Computed values

## Hg2CdTe3 (No. 5), Cd(Hg)⁰, -1.2% biaxial epitaxial strain on (001) (ordered-phase indexing), 24-atom simulation cell
GGA-PBE results
mean outward relaxation of the nearest neighbours around the defect: -0.009 angstrom
displacement d_max of the most displaced host atom: 0.184 angstrom

## HfZr2Se6 (No. 148), two-dimensional (2D) nanosheet, N = 3 layers
r²SCAN+D3(BJ) results
directional harmonic mean hole mass ⟨1/m_h*⟩⁻¹: 0.204 mₑ

## RuO2 (P42/mnm), N substituting for O, 1 in 16
r²SCAN+rVV10 results
remark: doubtful: it includes the strain energy of another functional's geometry
substitutional energy: 2.58 eV

## Pb3As2O8 (C2)
r²SCAN results
calculated E_g: 3.82 eV

## VCoNiSi3 (No. 160)
MACE-MPA-0 (machine-learned potential) results
elastic stiffness coefficient c44: 62.26 GPa

## CSi2 (100) surface (No. 44), 9.7 Å thick
BLYP results
electron affinity (EA): 4.53 eV

## CuAl (11-20) surface (No. 166), 8.2 Å thick
r²SCAN results
average nearest-neighbor distance ⟨d_NN⟩: 2.541 angstrom
film thickness (nucleus to nucleus): 6.997 angstrom
closest atom–atom distance: 2.454 angstrom

## ordered Sn0.5Ge0.5S1.5Se0.5 (No. 1), Br(S) (site 1 of 3), site fraction 1/18
r²SCAN+D3(BJ) results
calculated maximum bandgap in the neighbourhood of the Fermi energy: 0.792 eV
calculated E_gap (HOMO-LUMO): 0.627 eV

## ordered Ge0.5Si0.5O2 (No. 14), O(i)⁰, periodic cell with 36 atoms
GGA-PBEsol results
calculated maximum bandgap in the neighbourhood of the Fermi energy: 3.036 eV
calculated E_gap (HOMO-LUMO): 3.036 eV

## delta′-Ti2N (I41/amd)
GGA-PBE results
electronic DOS in a window of about ±0.2 eV centered on the Fermi energy: 0.415 states/eV per atom

## YZrCl2 (R3m), sheet, 1 layer
LDA results
electronic DOS in a window of about ±0.2 eV centered on the Fermi energy: 0.947 states/eV per atom

## HfSnW2O10 (Pm)
r²SCAN results
average distance d_avg from Sn to the 6 nearest atoms: 2.084 angstrom
average distance d_avg from Hf to the 6 nearest atoms: 2.073 angstrom

## rock-salt europium monoxide
r²SCAN results
remark: doubtful: it includes the strain energy of another functional's geometry
E_f: -3.04 eV atom⁻¹
expt.: formation enthalpy -592 kJ/mol (298 K)

## TiO2 (Pnma), (010) surface, 5.7 Å film
GGA-PBE results
electron affinity (EA): 4.39 eV
expt.: TiO2 (rutile, P42/mnm): electron affinity 4 eV (single crystal, vacuum-reduced n-type, derived using Au work function 4.9 eV, Au Schottky barrier height)

## CaZn3F8 (Pm-3m)
revPBE results
max. Γ phonon freq. (computed cell): 440.7 cm-1

## SrSc2HfGe2 (No. 107)
PW91 results
remark: doubtful: the average over energy may be far from the value at the Fermi level itself, and can even change the other way
electronic DOS in a window of about ±0.4 eV centered on the Fermi energy: 0.995 states/eV per atom

## RuCoPdNiSi8 (No. 8)
GGA-PBEsol results
E_f: -0.44 eV atom⁻¹

## ordered Mg0.5Cd0.5Se0.25S0.75 (No. 8)
PBE+D3(BJ) results
CBM effective mass: 0.19 mₑ

## LaAgF4 (11-20) surface (No. 166), 4.1 Å thick
HSE06@PBE results
calculated lowest direct bandgap: 5.499 eV

## AgCu5Sn2 (No. 25), Li(Ag), site fraction 1/4
vdW-DF-C09 results
remark: doubtful: it includes the strain energy of another functional's geometry
substitutional energy: -0.63 eV

## ZnS (zinc sulphide) (No. 136), (001) surface plane, 15.2 Å thick
GLLB-SC results
calculated E_g: 4.16 eV
expt.: bulk ZnS (phase not stated): band gap 3.54 eV (bulk)

## BiSbTe3, sheet
BLYP results
electron affinity (EA): 3.96 eV

## ordered In0.5Ga0.5Se (No. 160), two-dimensional (2D) nanosheet, 1L
r²SCAN+D3(BJ) results
remark: doubtful
electron affinity (EA): 4.02 eV

## hcp hafnium
PET-MAD-S 1.6 (machine-learned potential) results
V/N: 22.5 Å^3/atom
expt.: volume 22.35 Å³/atom (diffraction)